Simulation summary

1. orthorhombic BN [Fmm2], -3% uniaxial strain along [001], other dimensions held: GW (G0W0@PBEsol) theoretical lowest direct bandgap 6.390 eV; vs experimental value: BN (hexagonal (layered), P63/mmc): smallest direct gap = 6.42 eV (film, 300 K, photocurrent excitation spectroscopy)
2. orthorhombic BaSrZrTiO₆ [Pmmm]: SCAN theoretical lowest direct bandgap 2.787 eV
3. rhombohedral LiNb₂AgO₆ [R32], +2% uniaxial strain along [0001], other dimensions held: HSE06@PBE theoretical lowest direct bandgap 3.312 eV
4. monoclinic BaMgF₂Br₂ [Cm], on the lattice of BaMgF2Cl2: PBE0@PBE theoretical lowest direct bandgap 6.109 eV
5. ScCdInO4 [Imma], +3% uniaxial strain along [100], other dimensions held: GGA-PBE theoretical lowest direct bandgap 1.783 eV
6. AgGaSeS [I212121]: r²SCAN theoretical lowest direct bandgap 1.220 eV; vs experimental value: AgGaSeS (alloy, I-42d): band gap = 2.33 eV (nanostructure, UV-vis absorption edge extrapolation)
7. tetragonal GaAl₃N₄ [P-4m2], -3.6% biaxial strain in the (110) plane: PBEsol+D3(BJ) theoretical lowest direct bandgap 3.114 eV; vs experimental value: Al0.75Ga0.25N (alloy, wurtzite, P63mc): band gap = 5.25 eV (film, 300 K, deep-UV photoluminescence)
8. monoclinic Ge₂BiSc₃Te₈ [Pm]: revTPSS (remark: doubtful: the gap is so narrow that the bands may be crossed or inverted) theoretical lowest direct bandgap 0.386 eV
9. Ga2AlP3 [P3m1], -1.2% uniaxial strain along [1-100]: GW (G0W0@PBE) theoretical lowest direct bandgap 2.792 eV
10. InAlO3 [R32]: HSE06@PBE theoretical lowest direct bandgap 4.732 eV
11. HfO2 [Pca21], +1% biaxial strain in the (001) plane: HSE theoretical lowest direct bandgap 6.302 eV; vs experimental value: unstrained HfO2 (monoclinic, P21/c): smallest direct gap = 5.61 eV (powder, 300 K, diffuse reflectance)
12. 21R-SiC [R3m], -1% biaxial strain in the (0001) plane: RPBE theoretical lowest direct bandgap 3.005 eV; vs experimental value: unstrained SiC (3C, F-43m): smallest direct gap = 6.0 eV (298 K)
13. SnPtS4, sheet: HSE theoretical lowest direct bandgap 2.644 eV
14. hexagonal Al₂SeS [P6₃mc]: HSE06@PBE theoretical lowest direct bandgap 3.089 eV
15. alpha-PbO2-type SnO₂ [Pbcn], +1% biaxial strain in the (010) plane: DFT-LDA theoretical lowest direct bandgap 0.894 eV; vs experimental value: SnO2 (Pbcn): band gap = 3.74 eV (film, optical transmission)
16. NaCdSb [P4/nmm]: GGA-PBEsol theoretical lowest direct bandgap 0.147 eV
17. ZnTe [F-43m]: LDA+U theoretical lowest direct bandgap 1.334 eV; vs experimental value: band gap = 2.2 eV (cubic, 298 K)
18. rhombohedral KNaI₂ [R-3m], -3% biaxial strain in the (0001) plane: r2SCAN0 theoretical lowest direct bandgap 5.897 eV
19. SnSi7 [P-43m], +1% biaxial strain in the (001) plane, other dimensions held: AM05 (remark: doubtful: the gap is so narrow that the bands may be crossed or inverted) theoretical lowest direct bandgap 0.104 eV
20. monoclinic SrSn₃O₄ [Cm], on the lattice of CdSn3O4: HSE06@PBE theoretical lowest direct bandgap 1.608 eV
21. monoclinic WMo₃S₆Se₂ [Pm], -1% uniaxial strain along [010]: GW (G0W0@PBE) theoretical lowest direct bandgap 1.824 eV
22. rhombohedral InGa₂AlO₆ [R3], +1% biaxial strain in the (0001) plane: PBE0@PBE theoretical lowest direct bandgap 4.631 eV
23. cubic perovskite SrTiO₃: r2SCAN0 theoretical lowest direct bandgap 4.720 eV; vs experimental value: smallest direct gap = 3.75 eV (cubic perovskite, Γ-Γ)
24. tetragonal LaSi₂NbO₈ [I-4m2], +2.4% biaxial strain in the (100) plane: HSE06@PBE theoretical lowest direct bandgap 4.137 eV
25. zinc-blende ZnS: HSEsol theoretical lowest direct bandgap 3.232 eV; vs experimental value: band gap = 3.6 eV (β, 0 K)
26. monoclinic LuScSi₂O₇ [C2], at 8 GPa: optB88-vdW theoretical lowest direct bandgap 4.961 eV
27. rhombohedral Li₂TaNbO₆ [R3], +3% uniaxial strain along [0001], other dimensions held: HSE06@PBE theoretical lowest direct bandgap 5.439 eV
28. trigonal ZrSnSe₄ [P-3m1]: PBE0@PBE theoretical lowest direct bandgap 2.241 eV
29. W3MoSe4Te4 [Pmm2]: GGA-PBEsol theoretical lowest direct bandgap 0.804 eV
30. Na3As-type Na₃Sb: DFT-LDA theoretical lowest direct bandgap 0.504 eV; vs experimental value: band gap = 1.1 eV (α)
31. orthorhombic CsYCdSe₃ [Cmcm]: rSCAN theoretical lowest direct bandgap 2.576 eV; vs experimental value: optical gap = 2.54 eV (for light along the 11.1 Å axis, at an unstated temperature, by optical absorption, on a single crystal)
32. MgZnO2 [P3m1], -2% biaxial strain in the (0001) plane: PBE0@PBE theoretical lowest direct bandgap 4.067 eV; vs experimental value: MgZnO2 (alloy, P63mc): band gap = 4.5 eV (film)